DFT results

According to MACE-MPA-0 (machine-learned potential), CdHgZnTe3 [P3m1, trigonal] has a single-crystal elastic constant C44 of 12.02 GPa, a ν (Hill average) of 0.329, a speed of sound (longitudinal, polycrystalline) of 3.028 km s⁻¹, a polycrystalline shear wave velocity of 1.530 km s⁻¹ and a Θ_D (elastic) of 156.9 K.
At the LDA level, InGaNAs [R3m, rhombohedral] (under biaxial strain of -1% in the (11-20) plane) shows a c of 19.38 Å, a density ρ of 6.293 g/cm^3, an average nearest-neighbor distance ⟨d_NN⟩ of 2.197 Å, a shortest center-to-vertex distance in the As coordination polyhedron of 2.452 Å, a longest As–X distance (X = first-shell neighbor) of 2.518 Å and an out-of-plane strain normal to (11-20) of 1.034 %.
At the PBE level, HfTi2ZrO8 [Pmm2] (+3.6% shear strain between [010] and [001]) shows a computed minimum direct band gap of 2.258 eV.
According to r2SCAN, CaCr2Ga2O7 [C2/c, monoclinic] has a magnetic moment per atom of 0.50 μ_B/atom.
At the PBE level, Y2Co3Ni9P7 [P-6, hexagonal] shows a computed lowest unoccupied minus highest occupied band energy on the Brillouin-zone sampling grid (can exceed the band gap, 0 if smaller than 0.1 eV) of 0.00 eV.
Measurements on BN (F-43m) at ambient pressure find a volume of 5.91 Å³/atom (diffraction). At the vdW-DF-cx level, BN [P-6m2, hexagonal] (at a pressure of 4 GPa) shows an atomic volume of 8.1 Å3/atom.
According to SCAN, EuH2 [Pnma, orthorhombic] (under biaxial strain of -0.75% in the (001) plane) has a maximum spin magnetic moment on a single atom of 6.615 μ_B.
At the PBE0@PBE level, TlLaAsCl [R3m, rhombohedral] shows a computed bandgap of 3.17 eV.